Calculations on Heusler LiAg2Sn (Fm-3m) with PBEsol yield a cell volume per atom of 18 Å^3/atom. In experiments on it, the volume is 17.90 Å³/atom (293 K, diffraction).
Calculations on KCd2Bi2 (P4/nmm) with r2SCAN+rVV10 yield a cell volume per atom of 32 Å^3/atom.
Calculations on CaAs2O6 (No. 162) with PBE0 yield a cell volume per atom of 11 Å^3/atom.
Calculations on NaLiZn3O4 (No. 8) with r2SCAN yield a cell volume per atom of 11 Å^3/atom.
With r2SCAN+rVV10, we obtain for ordered Mg0.4Cd0.6Se (No. 119) a cell volume per atom of 27 Å^3/atom.
With r2SCAN+rVV10, we obtain for SrPdTeO6 (No. 163) a cell volume per atom of 14 Å^3/atom.
With r2SCAN, we obtain for Ir3Zn (No. 194) a cell volume per atom of 14 Å^3/atom.
With r2SCAN+rVV10, we obtain for BaPdIn3 (Cmcm) a cell volume per atom of 27 Å^3/atom.
Calculations on Hf2FeAl3 (R-3m) with r2SCAN yield a cell volume per atom of 16 Å^3/atom.
With r2SCAN, we obtain for Sm2Rh3Ge (No. 166) a cell volume per atom of 18 Å^3/atom.
Calculations on K2Mg2Cd15 (R-3m) with r2SCAN yield a cell volume per atom of 24 Å^3/atom.
Calculations on SrPd3Tl2 (No. 191) with r2SCAN yield a cell volume per atom of 22 Å^3/atom.